Calculated properties

When TaSb2 (P4/nmm, No. 129) is calculated with HISS, the calculated band-gap energy is 0.00 eV. In experiments on TaSb2 (C2/m), the band gap is 0 eV (a metal, no gap).
We ran HSE06 on KAg2BiCl6 (R-3) and found that its calculated band-gap energy is 4.51 eV.
When L12 SnPd3 (Pm-3m, No. 221) is calculated with SOGGA11, the calculated band-gap energy is 0.00 eV.
We ran HISS on RbBrF2 (R-3m, No. 166) and found that its calculated band-gap energy is 5.52 eV.
When LaYRu2Ge2Si4 (Amm2) is calculated with MN15-L, the calculated band-gap energy is 0.00 eV.
We ran PBEsol on B1 GaP and found that its calculated band-gap energy is 0.00 eV. In experiments on GaP (zincblende, F-43m), the band gap is 2.27 eV (300 K).
When MgCd3Te4 (P3m1) (+2% uniaxial strain along [1-100], other dimensions held) is calculated with LDA, the calculated band-gap energy is 0.65 eV.
When LiHSe (Cc, No. 9) (+1.6% uniaxial strain along [001], other dimensions held) is calculated with MN15, the calculated band-gap energy is 4.98 eV.